Q: What does DFT-HSE06 give for half-Heusler FeTaSb (remark: doubtful: the run may have ended in a false, metastable or unconverged electronic or spin state)?
A: The computed band gap Eg is 1.6 eV.
Experiment gives it a band gap of 0.53 eV (room-temperature FTIR reflectance).

Q: What does DFT (LDA) give for the Heusler GaPd2Li (1 1 0) surface (film thickness 6.3 Å)?
A: The computed band gap Eg is 0.0 eV.

Task: estimate the DFT-PBE result for a (001) film of LaSb (about 13 Å thick, with Sc for the outermost La).
Answer: computed band gap Eg 0.0 eV

Task: estimate the DFT (LDA) result for the Bi2Se3 (1 0 0) surface (space group Pnma) (film thickness 11.7 Å).
Answer: computed band gap Eg 0.9 eV
In experiments on bulk Bi2Se3 (tetradymite, R-3m), the band gap is 0.27 eV (298 K).

Q: What does PBE0@PBE give for Ga3P2As (space group Cm)?
A: The computed band gap Eg is 2.7 eV.

Q: What does DFT-HSE06 give for a two-dimensional structure of WS2 (space group P63/mmc) (2-layer)?
A: The computed band gap Eg is 2.0 eV.
Measurements on WS2 (P63/mmc) find an optical gap of 2.1 eV (monolayer).

Q: What does PBE0 give for zinc-blende BP (space group F-43m)?
A: The computed band gap Eg is 2.7 eV.
As measured, it has a band gap of 2.1 eV.

Q: What does PBE0@PBE give for ZrHf2Se6 (space group C2/m)?
A: The computed band gap Eg is 1.6 eV.

Q: What does DFT-PBE give for Zn2CdO3 (space group Cm)?
A: The computed band gap Eg is 0.2 eV.

Task: estimate the DFT-HSE06 result for corundum-type Rh2O3.
Answer: computed band gap Eg 2.4 eV
In experiments on it, the band gap is 1.4 eV (I).

Q: What does BLYP give for the Sc2GeHfO7 (0 1 0) surface (space group Cm) (film thickness 4.4 Å)?
A: The computed band gap Eg is 3.2 eV.

Q: What does DFT-PBEsol give for LiLa3Ag4 (space group Im-3m)?
A: The computed band gap Eg is 0.0 eV.

Task: estimate the DFT-PBE result for SrBa3O2I4 (space group Cm).
Answer: computed band gap Eg 3.2 eV

Task: estimate the DFT-PBEsol result for the (110) surface of zinc-blende AlAs (space group F-43m) (8.1 Å film).
Answer: computed band gap Eg 1.1 eV
As measured, bulk AlAs (cubic, F-43m) has a band gap of 2.16 eV (indirect).

Task: estimate the DFT-r2SCAN result for Pt2Si3 (space group P63/mmc).
Answer: computed band gap Eg 0.0 eV

Task: estimate the vdW-DF-cx result for a two-dimensional structure of MoWS3Se (space group Cm) (2-layer).
Answer: computed band gap Eg 1.0 eV

Task: estimate the RPBE result for the BeAu (0 0 1) surface (space group P213) (film thickness 4.7 Å).
Answer: computed band gap Eg 0.0 eV
Experiment gives bulk BeAu (P213) a band gap of 0 eV (a metal, no gap).

Q: What does PBE0@PBE give for orthorhombic GeS (space group Pnma)?
A: The computed band gap Eg is 2.3 eV.
Experiment gives it a band gap of 1.7 eV (orthorhombic distorted rocksalt).

Task: estimate the DFT-PBE result for Co3NiHfZrSi4 (space group P2).
Answer: computed band gap Eg 0.0 eV

Task: estimate the HSE06@PBE result for the rutile MgF2 (0 0 1) surface (space group P42/mnm) (film thickness 7.5 Å).
Answer: computed band gap Eg 8.1 eV
Experiment gives bulk MgF2 (P42/mnm) a band gap of 12.4 eV (reflectance).

Task: estimate the optB88-vdW result for the NiPd2IrGe2 (0 0 1) surface (space group P-4m2) (film thickness 6.4 Å).
Answer: computed band gap Eg 0.0 eV

Q: What does DFT-PBE give for the brookite TiO2 (0 1 0) surface (space group Pbca) (film thickness 13.9 Å)?
A: The computed band gap Eg is 2.2 eV.
In experiments on bulk TiO2 (brookite, Pbca), the band gap is 3.2 eV (direct).

Q: What does DFT (LDA) give for 2H-MoTe2 (space group P63/mmc)?
A: The computed band gap Eg is 0.7 eV.
Measurements on it find a band gap of 0.83 eV (2H hexagonal).

Q: What does PBE+U give for gamma-Ni2SiO4 (remark: doubtful)?
A: The computed band gap Eg is 3.8 eV.